[GGA-PBEsol] NaGaO2 (I-42d), -3% biaxial strain in the (100) plane (remark: without LO-TO splitting): highest Γ-point phonon frequency = 723 cm⁻¹
[GGA-PBEsol] TaNbV3 (Cm), at 6 GPa (remark: without LO-TO splitting): highest Γ-point phonon frequency = 241 cm⁻¹
[LDA] Al2CoFe (Fm-3m), P = 5 GPa (remark: without LO-TO splitting): highest Γ-point phonon frequency = 392 cm⁻¹
[CHGNet 0.3.0 (machine-learned potential)] SnMgPb2Te4 (R3m), (11-20)-plane biaxial strain: +2% (remark: without LO-TO splitting): highest Γ-point phonon frequency = 155 cm⁻¹
[HSEsol] aluminium antimonide (P6_3/mmc), (0001)-plane biaxial strain: +2% (remark: without LO-TO splitting): highest Γ-point phonon frequency = 323 cm⁻¹ [experiment: unstrained AlSb (F-43m): highest zone-centre phonon = 319 cm⁻¹ (infrared reststrahlen reflectivity)]
[optPBE-vdW] CsNaCl2 (P4/nmm) (remark: without LO-TO splitting): highest Γ-point phonon frequency = 234 cm⁻¹
[GGA-PBEsol] NbTaSiC3 (P3m1), lattice parameters set to TaCrSiC3 values (remark: without LO-TO splitting): highest Γ-point phonon frequency = 839 cm⁻¹
[vdW-DF2] KBrCl2 (R-3m) (remark: without LO-TO splitting): highest Γ-point phonon frequency = 239 cm⁻¹
[SevenNet-0 (machine-learned potential)] Al2AgO3I (Cm) (remark: doubtful: it relaxed to a cell whose proportions differ from the given one's by over 8%; without LO-TO splitting): highest Γ-point phonon frequency = 858 cm⁻¹
[LDA] SrS2 (Immm), on the lattice of BaS2 (remark: without LO-TO splitting): highest Γ-point phonon frequency = 436 cm⁻¹ [experiment: SrS2 (C2/c): highest zone-centre phonon = 474 cm⁻¹ (nanostructure, Raman)]
[HSE06+D3] 2H-gallium monosulfide, shear strain of +1.2% between the [1-100] and [0001] directions (remark: without LO-TO splitting): highest Γ-point phonon frequency = 369 cm⁻¹ [experiment: unstrained GaS (β, P63/mmc): highest zone-centre phonon = 359.9 cm⁻¹ (298 K, A1g mode, Raman)]
[rVV10] Bi2S2Te (C2/m), ε_[100] = -1.5%, uniaxial (remark: doubtful: it relaxed to a cell whose proportions differ from the given one's by over 8%; without LO-TO splitting): highest Γ-point phonon frequency = 228 cm⁻¹